DFT results

| Compound | Symmetry | Case | Functional | Remark | Result | expt. |
|---|---|---|---|---|---|---|
| tetragonal ordered ZnSn₀.₅Si₀.₅As₂ | I4̄2m, tetragonal | (001) biaxial strain, ε = +1.6% | HISS | - | theoretical bandgap 1.01 eV | - |
| tetragonal CoMo | P4/mmm, tetragonal | (001) biaxial strain, ε = -2% | BEEF-vdW | without LO-TO splitting | highest Γ-point phonon frequency 241 1/cm | - |
| hexagonal SnNi₂Sb | P6̄m2, hexagonal | - | DFT-PBEsol | - | DOS within ~0.2 eV of EF 0.489 states/eV per atom; mean carrier speed at the Fermi energy 6.592 10⁵ m/s; isotropically averaged Drude plasma energy 6.321 eV; intraband plasma energy for polarisation parallel to the basal plane 6.960 eV; ωp ∥ c 4.791 eV; direction-averaged ρλ 9.419 10⁻¹⁶ Ω m² | - |
| rhombohedral Mg₂Hf₃ | R3̄m, rhombohedral | - | DFT-PBEsol | without LO-TO splitting | highest Γ-point phonon frequency 303 1/cm | - |
| rhombohedral Hf₂PTe₂ | R3̄m, rhombohedral | cell parameters taken from Hf₂PSe₂ | HSE06+D3(BJ) | - | theoretical bandgap 0.00 eV | - |
| tetragonal CdCu₂Cl₄ | P4̄2m, tetragonal | cell parameters taken from Cu₂ZnCl₄ | DFT-r2SCAN | doubtful | ε(0) 7.7 | - |
| SnTeSe | P1 | - | rVV10 | - | ΔHf -0.19 eV/atom | - |
| cubic SnCd₃ | Pm3̄m, cubic | - | MS-B86bl | - | ΔHf 0.05 eV/atom | - |
| rhombohedral BaFrF₃ | R3c, rhombohedral | - | DFT-HSE06 | - | theoretical density 5.376 g/cm^3; average nearest-neighbor distance 2.676 Å; lattice parameter along the a axis 7.166 Å; c-axis lattice parameter 17.39 Å; avg. distance from Ba to its 6 NNs 2.581 Å | - |
| MoNiAl2 | Fm-3m | +3% biaxial strain in the (001) plane | DFT-HSE06 | - | theoretical bandgap 0.00 eV | - |
| YNbSe4 | C2/c | -2% biaxial strain in the (010) plane | DFT-r2SCAN | - | lowest q = 0 optical phonon frequency ν_opt (minus sign if imaginary) 53.10 1/cm | - |
| B4PAs2Sb | Pmm2 | - | GFN1-xTB (tight binding) | - | V/N 13.5 A^3/atom | - |
| CsAlSe2 | C2/c | - | DFT-PBEsol | - | ε(0) 8.2 | - |
| tetragonal GaIr₂Zr | P4/mmm, tetragonal | - | MACE-MPA-0 (machine-learned potential) | - | polycrystalline shear modulus in the Voigt-Reuss-Hill approximation 75.34 GPa; Young's modulus (Voigt–Reuss–Hill average) 201.0 GPa; single-crystal elastic constant C11 303.5 GPa; single-crystal elastic constant C12 165.5 GPa; single-crystal elastic constant C13 164.2 GPa; single-crystal elastic constant C33 236.8 GPa | - |
| rhombohedral PdSrBr₆ | R3̄m, rhombohedral | - | DFT-HSE06 | - | theoretical minimum vertical band gap 1.176 eV | - |
| tetragonal KN3 | I4/mcm | -2% uniaxial strain along [100] | r2SCAN+D3(BJ) | - | V/N 15.7 A^3/atom | unstrained KN3 (I4/mcm): volume = 16.62 Å³/atom (diffraction) |
| monoclinic ordered PbSnSe₀.₅S₀.₅Te | Pm, monoclinic | - | DFT (LDA) | doubtful: the gap is so narrow that the bands may be crossed or inverted | theoretical bandgap 0.09 eV | - |
| monoclinic ordered In₀.₅Ga₀.₅Al₂N₂P | Cm, monoclinic | - | DFT-HSE06 | - | theoretical bandgap 0.00 eV | - |
| monoclinic ordered Sc₂Si₁.₅Ge₀.₅O₇ | Pm, monoclinic | - | DFT-r2SCAN | - | V/N 11.4 A^3/atom | - |
| Ba2ScAgO4 | P4/mmm | - | MACE-MPA-0 (machine-learned potential) | - | single-crystal elastic constant C44 10.19 GPa; ν (Hill average) 0.341 | - |
| hexagonal MoN₂ (molybdenum dinitride) | P6₃/mmc, hexagonal | - | DFT-PBEsol | - | V/N 9.3 A^3/atom | - |
| trigonal ordered Cd₀.₇₅Hg₀.₂₅Se₀.₅Te₀.₅ | P3m1, trigonal | - | DFT-PBEsol | - | ΔHf -0.39 eV/atom | - |
| cubic RuCa₂ | Fm3̄m, cubic | - | DFT-r2SCAN | - | ΔHf 0.46 eV/atom | - |
| Zr6CSb | R-3 | - | HISS+SOC | - | theoretical bandgap 0.00 eV | - |